Task: estimate the GGA-PBEsol result for a substitutional barium impurity at the potassium site (Ba_{K}) (site 1 of 2) in Cl6K2ScTl (R3, rhombohedral) (substituted fraction x = 1/8).
Answer: energy of substitution -0.33 eV

Task: estimate the GGA-PBEsol result for the (010) surface of CaV2O6 (C2/c) (9.8 Å film).
Answer: EA 4.72 eV

Q: What does HSE give for a substitutional iodine impurity at the sulfur site (I_{S}) in a sheet of STeW (substituted fraction x = 1/12) (remark: doubtful)?
A: The workfunction is 3.92 eV.

Q: What does HSE06+D3(BJ) give for TiSnS3Se (Cm) (remark: doubtful)?
A: The calculated band gap E_g is 0.50 eV.

Task: estimate the GGA-PBEsol result for the I3K2Na(100) surface (Immm, orthorhombic) (4.8 Å thick layer).
Answer: calculated lowest direct bandgap 3.958 eV

Q: What does HSE give for a neutral vacant nickel site (Va_{Ni}) (next to 11 Al and 1 Ni) in Al8Ni3 (C2/m, monoclinic) (33-atom supercell)?
A: The density of states within about 0.4 eV of the Fermi energy is 0.375 states/eV per atom.

Q: What does DFT-LDA give for a neutral vacant aluminum site (Va_{Al}) (site 3 of 3) in AgAl5 (P4/mmm, tetragonal) (in the aluminum-rich limit, using a cell of 24 atoms) (remark: doubtful: it includes the strain energy of another functional's geometry)?
A: The formation enthalpy is 0.74 eV.

Q: What does GGA-PBEsol give for the (001) surface of Ti5NbZn6 (Immm) (17.8 Å film)?
A: The density of states within about 0.2 eV of the Fermi energy is 0.907 states/eV per atom, the spin polarization near the Fermi level is -4.03 % and the max. atomic spin moment m_s is 0.767 μB.

Q: What does r²SCAN give for a neutral vacant zirconium site (Va_{Zr}) in Cu2HfSn4Zr (P4mm, tetragonal) (32-atom supercell, elemental reference states)?
A: The formation enthalpy is 2.55 eV.

Task: estimate the DFT-LDA result for the Ba2IrO4(001) surface (I4/mmm, tetragonal) (13.2 Å thick layer).
Answer: calculated band gap E_g 0.00 eV
In the lab, Ba2IrO4 (I4/mmm) shows a band gap of 0.11 eV (film, 295 K, optical absorption edge).

Task: estimate the BEEF-vdW result for In substituting for Ag in chalcopyrite AgAlS2 (I-42d) (1 in 8).
Answer: energy of substitution 0.78 eV

Task: estimate the r²SCAN result for the Al2IrRh(110) surface (Fm-3m, cubic) (10.5 Å thick layer).
Answer: calculated band gap E_g 0.00 eV

Task: estimate the rVV10 result for a neutral selenium-on-platinum antisite (Se_{Pt}) (site 3 of 4) in Pt4Se8Te2Ti (P3m1, trigonal) (45-atom supercell).
Answer: density of states within about 0.4 eV of the Fermi energy 0.423 states/eV per atom, spin polarization near the Fermi level 7.13 %, net μ_spin per cell 0.452 μB and max. atomic spin moment m_s 0.150 μB

Task: estimate the r²SCAN+D3(BJ) result for Au2F8Sn (P-1, triclinic).
Answer: atomic volume 14.5 Å3/atom

Q: What does r²SCAN give for a neutral vacant magnesium site (Va_{Mg}) (site 1 of 3) in Cd2HgMg3S6 (Cm, monoclinic) (36-atom supercell, elemental reference states)?
A: The formation enthalpy is 6.53 eV.

Task: estimate the r²SCAN+SOC result for a neutral Zr-on-Te antisite (site 2 of 2) in Zr2Te (C2/m) (36-atom cell).
Answer: density of states within about 0.4 eV of the Fermi energy 0.819 states/eV per atom

Q: What does r²SCAN give for Co2Fe7TiVW (Cm, monoclinic) (remark: doubtful: it includes the strain energy of another functional's geometry)?
A: The energy relative to the composition-weighted average of TiVWCo9 and TiVWFe9 in their R3m forms is -19.25 meV atom⁻¹.

Task: estimate the mBEEF result for the Au2PdZn6(001) surface (C2/m, monoclinic) (7.8 Å thick layer).
Answer: density of states within about 0.2 eV of the Fermi energy 0.289 states/eV per atom

Q: What does rMS-RPBEl give for Fe4Si2Zr (P4_2/mnm, tetragonal)?
A: The density of states within about 0.4 eV of the Fermi energy is 0.704 states/eV per atom, the spin polarization near the Fermi level is -7.42 % and the max. atomic spin moment m_s is 1.063 μB.

Q: What does GGA-PBEsol give for BaAgAsTe3 (P21/m)?
A: The θ_D from elastic constants is 172.9 K.

Task: estimate the HSEsol result for a substitutional tin impurity at the chromium site (Sn_{Cr}) in L12 CrPt3 (substituted fraction x = 1/8) (remark: doubtful).
Answer: net μ_spin per cell 23.26 μB

Task: estimate the HSE result for the (010) surface of Ca2PdCuAl4 (Amm2) (4.2 Å film) (remark: doubtful).
Answer: density of states within about 0.2 eV of the Fermi energy 0.433 states/eV per atom

Task: estimate the r²SCAN+SOC result for RuSiTi (Pnma, orthorhombic).
Answer: density of states within about 0.4 eV of the Fermi energy 0.446 states/eV per atom

Task: estimate the r²SCAN result for a neutral vacant gold site (Va_{Au}) in AuNbS3 (Cmcm, orthorhombic) (30-atom supercell).
Answer: density of states within about 0.4 eV of the Fermi energy 0.227 states/eV per atom